Simulation summary

1. orthorhombic SnGeSi₄(010) in Imm2, 6.1 Å slab, dangling bonds saturated with H: HSE06 theoretical minimum direct band gap 1.804 eV
2. AlN in F-43m, (110) surface, 9.3 Å film: WC theoretical minimum direct band gap 2.888 eV; vs measured: AlN (F-43m): smallest direct gap 5.93 eV (film, spectroscopic ellipsometry)